Crystal  Space group  System  Functional  Remark  Result  observed
rock-salt scandium nitride  -  ε_biax = -2.4% in the (001) plane  r2SCAN meta-GGA  -  volume 11.0 Å³/atom  unstrained ScN (Fm-3m): volume = 10.94 Å³/atom (diffraction)
B2 RuAl  Pm-3m  -  r2SCAN meta-GGA  -  phonon-limited resistivity at 300 K 6.9 μΩ cm  resistivity = 14.3 μΩ cm (polycrystal, 300 K, van der Pauw)
Al3NP2  P3m1  -  PET-OMAD-S (machine-learned potential)  -  volume 16.8 Å³/atom  -
HfZrNb2N4  P-6m2  on the lattice of HfTaNb2N4  DFT (PBEsol)  -  mean distance to the nearest neighbour 2.191 Å; mean distance from the Zr site to its 6 nearest neighbours 2.250 Å  -
CdO₄Zn₃  P4̄3m, #215  -  PBE+D3(BJ)  -  lowest optical phonon at the zone centre (negative if imaginary) 98.25 cm⁻¹  -
AsK₄PZn  R3m, #160  -  DFT (PBEsol)  -  formation energy -0.40 eV/atom  -
CdZnO2  I41/amd  -  DFT-LDA  -  density of states within about 0.2 eV of the Fermi level 0.022 states/eV per atom  -
Au₂Ba  P6/mmm, #191  ε_biax = -1% in the (101̄0) plane  DFT (PBEsol)  -  phonon-limited resistivity at 300 K 19.0 μΩ cm  -
As₂CLi₂  I4/mmm, #139  -  PET-OMat-S (machine-learned potential)  -  volume 27.2 Å³/atom  -
Al₂CuNi  P4/mmm, #123  -  DFT (PBE)  without LO-TO splitting  highest zone-center phonon frequency 339 cm-1  -
MgO₂Sr  P4/mmm, #123  -  rigid-ion Morse (force field)  -  volume 14.0 Å³/atom  -
potarite (PdHg)  P4/mmm  -  DFT (PBEsol)  -  elastic constant C13 136.8 GPa; elastic constant C33 168.7 GPa; elastic constant C44 62.42 GPa; Poisson's ratio (Hill average) 0.381; longitudinal speed of sound in a polycrystal 3.631 km/s; transverse speed of sound in a polycrystal 1.592 km/s  -
calcite calcium carbonate  R3̄c, #167  -  PW91  -  calculated smallest direct gap 4.983 eV  -
zinc-blende beryllium sulfide  F4̄3m, #216  +2.4% strain along the [111] axis, no transverse cell relaxation  r2SCAN meta-GGA  -  mean electron effective mass 0.37 m_e  -
Pt₃Rh  Pm3̄m, #221  -  rev-vdW-DF2  -  volume 15.1 Å³/atom  -
platinum  Fm3̄m, #225  ε_biax = -1.2% in the (001) plane  DFT (PBE)  -  density of states within about 0.2 eV of the Fermi level 1.842 states/eV per atom; mean Fermi velocity 4.157 10⁵ m/s; energy relative to the unstrained cell 3.534 meV/atom; mean in-plane stress, positive in tension -3.300 GPa  -